## InPd2Zn in Fm-3m
HISS results
lowest zone-centre optic mode frequency (negative when imaginary): 116.5 cm-1

## CoFe2 in I4/mmm, at p = 16 GPa
DFT (LDA) results
density of states N(E) averaged over approximately EF ± 0.2 eV: 0.807 states/eV per atom
⟨vF⟩: 3.630 10⁵ m/s
spin polarisation near the Fermi level: -21.46 %
maximum atom-resolved spin moment: 2.483 Bohr magnetons

## CCr2LaSi2 in P4/mmm, uniaxial [001] strain of +0.5%
rMS-RPBEl results
volume per atom: 14.5 Å^3/atom

## InYZr in P6_3/mmc
MS1 results
theoretical electronic band gap: 0.00 eV

## Hf2OTi2 in P4/mmm
LAK results
ΔEf: -1.08 eV atom⁻¹

## MgTi5 in P-6m2, at p = 10 GPa
MACE-MPA-0 (machine-learned potential) results
remark: without LO-TO splitting
highest Γ-point phonon frequency: 270 cm-1

## In5PSb4 in R3m
PET-OMat-S (machine-learned potential) results
ΔEf: -0.10 eV atom⁻¹

## AtBaH in P4/nmm
DFT-r2SCAN results
static k value: 10.1

## bismuth niobate in Cmc2_1, uniaxial [010] strain of +2.25%
SevenNet-0 (machine-learned potential) results
volume per atom: 14.8 Å^3/atom
experiment: unstrained BiNbO4 (P-1): volume 13.55 Å³/atom (diffraction)

## GeTi2Zn in P4/mmm
DFT-r2SCAN results
density of states N(E) averaged over approximately EF ± 0.2 eV: 0.615 states/eV per atom
⟨vF⟩: 4.215 10⁵ m/s

## AuGaMgY in F-43m
DFT-HSE06 results
volume per atom: 20.5 Å^3/atom

## Ba2F6Zn in P-3m1, uniaxial [0001] strain of -1.5%
DFT-r2SCAN results
a-axis lattice constant: 5.817 Å
c-axis length: 4.431 Å
volumetric mass density: 5.807 g/cc
mean NN distance: 2.184 Å
shortest Ba–X distance (X in the first shell): 2.733 Å
longest Ba bond length in the first coordination shell: 2.913 Å